{"formula": "Cs₂Te", "sg": "Pnma", "case": "spin polarization neglected", "xc": "DFT-r2SCAN", "formation energy from the elements [eV/atom]": -1.2, "observed": "Cs2Te (Pnma): formation enthalpy -363 kJ/mol (at 298.15 K, by solution calorimetry)"}
{"formula": "WGe₂", "sg": "I4/mmm", "xc": "DFT-r2SCAN", "formation energy from the elements [eV/atom]": 0.1}
{"formula": "Gd₆PtAu₂", "sg": "P-62m", "xc": "DFT-PBE", "formation energy from the elements [eV/atom]": -0.6}
{"formula": "La2HfN3F", "sg": "P4/nmm", "xc": "DFT-PBE", "formation energy from the elements [eV/atom]": -2.0}
{"formula": "KMgP", "sg": "P-6m2", "xc": "DFT-r2SCAN", "formation energy from the elements [eV/atom]": -0.6}
{"formula": "Rb₂HgSn", "sg": "Cmcm", "xc": "DFT-r2SCAN", "formation energy from the elements [eV/atom]": -0.3}
{"formula": "SrCa₂SnS₄", "sg": "Pmn2₁", "xc": "DFT-r2SCAN", "formation energy from the elements [eV/atom]": -1.9}
{"formula": "ThGeTe", "sg": "P4/nmm", "xc": "DFT-PBE", "formation energy from the elements [eV/atom]": -1.0}
{"formula": "La₂Pt₃Bi", "sg": "P2₁/m", "case": "spin polarization neglected", "xc": "DFT-PBE", "formation energy from the elements [eV/atom]": -0.9}
{"formula": "KAuTe", "sg": "Pmma", "xc": "DFT-r2SCAN", "formation energy from the elements [eV/atom]": -0.8}
{"formula": "Cs₂MnBr₄", "sg": "Pnma", "xc": "r2SCAN+rVV10", "formation energy from the elements [eV/atom]": -1.7}
{"formula": "KNaAu₂O₄", "sg": "Pmmm", "xc": "r2SCAN+rVV10", "formation energy from the elements [eV/atom]": -0.9}